First-principles data

We ran PBE on beta-NiZn [Pm-3m] (remark: without LO-TO splitting) and found that its highest phonon wavenumber at q = 0 (without LO–TO splitting) is 236 cm⁻¹. When Ba1 Ca1 Cl2 F2 [R-3m, no. 166] (at p = 1 GPa) is calculated with LDA, the electron effective mass m* is 0.88 m0. When alpha-cristobalite silica is calculated with BKS (force field), the volume per atom is 13.2 Å^3/atom. Measurements on it find a volume of 14.36 Å³/atom (301 K, diffraction). We ran PBE on Al1 As4 Ga3 [Pm, no. 6] and found that its volume per atom is 23.9 Å^3/atom. When Ca3 F8 Pb1 [Cmmm, no. 65] is calculated with PET-MAD-S 1.6 (machine-learned potential), the lowest q = 0 optical phonon frequency ν_opt (minus sign if imaginary) is 78.04 cm⁻¹. When Ga1 La2 O6 Sc1 [Fm-3m, no. 225] is calculated with LAK, the electron effective mass m* is 0.65 m0. We ran MACE-MPA-0 (machine-learned potential) on N1 O3 Sc3 [R-3m, no. 166] and found that its elastic stiffness c44 is 62.68 GPa. We ran PBE on Co5 Y1 [P6/mmm, no. 191] (biaxial ε∥ = +0.75%, (0001) plane) and found that its calculated E_gap is 0.00 eV. When LiAlO2 (lithium aluminate) [P4_12_12, no. 92] (biaxial ε∥ = -1.6%, (001) plane) is calculated with PBEsol, the a is 5.091 Å, the unit cell dimension c is 6.354 Å, the theoretical density is 2.659 g/cm^3, the mean nearest-neighbour distance is 1.803 Å, the shortest Li–neighbor distance in the first coordination shell is 1.937 Å and the d_max from Li to its first coordination shell is 2.028 Å. Experiment gives unstrained LiAlO2 (P41212) a = 5.169, c = 6.268 Å. Experiment gives unstrained LiAlO2 (γ, P41212) a density of 2.55 g/cm³. When Ag2 Al1 Cu1 [Cm, no. 8] (Cm-ordered, unlike-pair fraction 100%) is calculated with LDA, the average DOS within approximately ±0.4 eV of the Fermi level is 0.273 states/eV per atom. We ran r2SCAN on Hf1 S8 W3 [P-6m2, no. 187] (remark: doubtful: it includes the strain energy of another functional's geometry) and found that its heat of formation is -1.00 eV atom⁻¹. When Ir1 O4 Ti1 [Cmmm, no. 65] (-2% strain applied along the [001] axis) is calculated with MACE-MPA-0 (machine-learned potential), the energy relative to the unstrained structure is 3.006 meV/atom and the uniaxial stress (tension positive) is -4.122 GPa. When Ge2 Ni1 Pt5 Si2 [Cm, no. 8] (biaxial ε∥ = -2%, (001) plane) is calculated with LDA, the d_max from Ni to its first coordination shell is 2.702 Å and the strain along the (001) plane normal is 2.050 %. We ran rSCAN on Ge2 Sn1 [I4/mmm, no. 139] (remark: doubtful: it includes the strain energy of another functional's geometry) and found that its ΔE relative to P3m1 is 384.6 meV/atom. We ran LDA on La1 N1 Sc3 [Pm-3m, no. 221] and found that its average DOS within approximately ±0.2 eV of the Fermi level is 1.194 states/eV per atom, its Hill shear modulus is 32.47 GPa, its VRH Young's modulus is 86.48 GPa, its elastic stiffness c11 is 109.2 GPa, its elastic stiffness c12 is 73.85 GPa and its elastic stiffness c44 is 48.73 GPa. We ran SevenNet-l3i5 (machine-learned potential) on Al1 Co1 Ga1 Pd1 [P4mm, no. 99] and found that its heat of formation is -0.60 eV atom⁻¹. We ran PBE on Ag1 Co3 [I4/mmm, no. 139] (in the ferromagnetic phase) and found that its average DOS within approximately ±0.4 eV of the Fermi level is 1.248 states/eV per atom, its spin polarisation near the Fermi level is -76.03 % and its maximum site-projected spin moment is 1.785 Bohr magnetons. We ran PBEsol on FeCoPt2 [P4/mmm] and found that its heat of formation is -0.13 eV atom⁻¹. When Ta3NbS8 [Pmm2] (-1% biaxial strain in the (010) plane) is calculated with PBE+D3(BJ) (remark: doubtful), the average DOS within approximately ±0.4 eV of the Fermi level is 0.618 states/eV per atom. We ran PBEsol on Ba2ZrTiO6 [Fm-3m] (-1.2% uniaxial strain along [001]) and found that its energy relative to the unstrained structure is 1.772 meV/atom and its uniaxial stress (tension positive) is -3.442 GPa. When wurtzite aluminum arsenide [P6_3mc, no. 186] is calculated with r2SCAN+rVV10, the calculated lowest direct bandgap is 2.288 eV. In experiments on AlAs (phase not stated), the smallest direct gap is 3.1 eV (2 K). When N4 Pb1 Si2 [Cc, no. 9] is calculated with revPBE+D3(BJ), the volume per atom is 11.7 Å^3/atom. When B2 TiRu [Pm-3m, no. 221] is calculated with LDA, the average DOS within approximately ±0.2 eV of the Fermi level is 0.275 states/eV per atom, the mean magnitude of the group velocity on the Fermi surface is 6.863 10⁵ m/s, the direction-averaged ωp is 5.202 eV and the ρ × λ (directional average) is 13.54 10⁻¹⁶ Ω m². We ran LDA on TiTaAl2 [C2/m] (-1.5% uniaxial strain along [010]) and found that its average DOS within approximately ±0.4 eV of the Fermi level is 0.623 states/eV per atom. When NaScF4 (sodium scandium tetrafluoride) [P-6, no. 174] (under biaxial strain of +2% in the (11-20) plane, other dimensions fixed) is calculated with LDA, the calculated E_gap is 5.79 eV. We ran MACE-MPA-0 (machine-learned potential) on Pb2HfTiO6 [R3m] and found that its volume per atom is 13.7 Å^3/atom. When ScYAl2N4 [P-42m] is calculated with PBEsol, the volume per atom is 13.1 Å^3/atom. When Bi2 Ca1 Mg2 [P-3m1, no. 164] is calculated with PBEsol, the a is 4.733 Å, the unit cell dimension c is 7.598 Å, the theoretical density is 5.707 g/cm^3, the mean nearest-neighbour distance is 2.987 Å, the shortest Mg–neighbor distance in the first coordination shell is 2.915 Å and the d_max from Mg to its first coordination shell is 2.973 Å. In experiments on Bi2 Ca1 Mg2 (P-3m1), a = 4.724 Å (trigonal CaAl2Si2-type, 300 K, powder XRD) and the density is 5.8 g/cm³ (Al2CaSi2 type, direct density measurement). We ran GW (G0W0@LDA) on antifluorite Na2S [Fm-3m] and found that its calculated E_gap is 4.16 eV. We ran r2SCAN on Co2 Ru2 Ta1 W1 [Imm2, no. 44] and found that its average DOS within approximately ±0.2 eV of the Fermi level is 0.956 states/eV per atom, its spin polarisation near the Fermi level is -3.47 % and its maximum site-projected spin moment is 1.548 Bohr magnetons. When Cr2 F8 Li1 Na1 [Immm, no. 71] (biaxial ε∥ = +2.4%, (100) plane) is calculated with HSE06, the calculated E_gap is 5.14 eV. When S4 Te1 Zn5 [R3m, no. 160] is calculated with PET-OMAD-S+D3(BJ) (machine-learned potential), the volume per atom is 20.2 Å^3/atom.